PBEsol gives a film with its surfaces parallel to the (10-10) planes of SrPtZn (~12 Å thick, indexed on the ordered crystal's axes) a work function φ of 2.42 eV. Experiment gives VIr (P4/mmm) a = 2.748, c = 3.651 Å (diffraction). r2SCAN predicts that L10 VIr (P4/mmm) has an a of 2.740 Å, a unit-cell parameter c of 3.636 Å, a crystallographic density D_x of 14.79 g/cm³, an average nearest-neighbor distance of 2.657 Å and a shortest nearest-neighbor distance of 2.657 Å. HSE06 gives Ir substituting for Ag in AgAlO2 (Pna21) (1 in 8) a ΔE_sub of 2.65 eV. HISS predicts that Ni₃In (Pm-3m) has a D(E) averaged from about 0.2 eV below to about 0.2 eV above E_F of 0.276 states/eV per atom and a spin polarization P close to the Fermi level of -4.30 %. PBEsol gives the point defect Al_Li in MgLi₃ (Pm-3m) (1/24 substitution) an a of 4.275 Å, an average distance from the dopant site to its 12 nearest neighbors of 2.958 Å and a ΔV_atom/V_atom of -1.813 %. PBEsol predicts that Au substituting for Pd (site 2 of 4) in YV2Pd9 (P4/mmm) (1 in 18) has a ΔE_sub of 0.27 eV. PBEsol gives the (11-20) surface of NaGdSe2 (R-3m) (8.3 Å film) an average nearest-neighbor distance of 2.787 Å, a vertical distance between the film's topmost and bottommost nuclei of 6.360 Å and a shortest nearest-neighbor distance of 2.720 Å. r²SCAN+D3(BJ) predicts that a two-dimensional crystal of Hg₄TeSO₈ (P2) (1 monolayer) has an average nearest-neighbor distance of 1.807 Å, a thickness between the outermost atoms of 2.041 Å, an a of 7.127 Å and a unit-cell parameter b of 9.531 Å. rev-vdW-DF2 gives ScPtSn (P63mc) (remark: doubtful: it includes the strain energy of another functional's geometry) a ΔH_f of -0.96 eV per atom. PBEsol predicts that the point defect Cu_Pd⁰ in Pd₄Cu₅ (Immm) (27 atoms per supercell) has a D(E) averaged from about 0.4 eV below to about 0.4 eV above E_F of 0.530 states/eV per atom. r2SCAN gives a neutral Cu vacancy (site 1 of 2) in NiCu2Al (I-4m2) (32-atom cell) a mean outward relaxation of the nearest neighbours around the defect of -0.030 Å and a maximum change in position of a host atom of 0.105 Å. PBEsol predicts that the (110) surface of MoFe4 (I4/m) (9.0 Å film) has a surface energy of 3.21 J m⁻².